Computed values

Crystal & Space group & Theory & Volume [Å³/atom] & observed \\
\hline
GaTi₃ & I4/mmm, No. 139 & PET-OMat-S (machine-learned potential) & 16.4 & GaTi3 (P63/mmc): volume 16.54 Å³/atom (diffraction) \\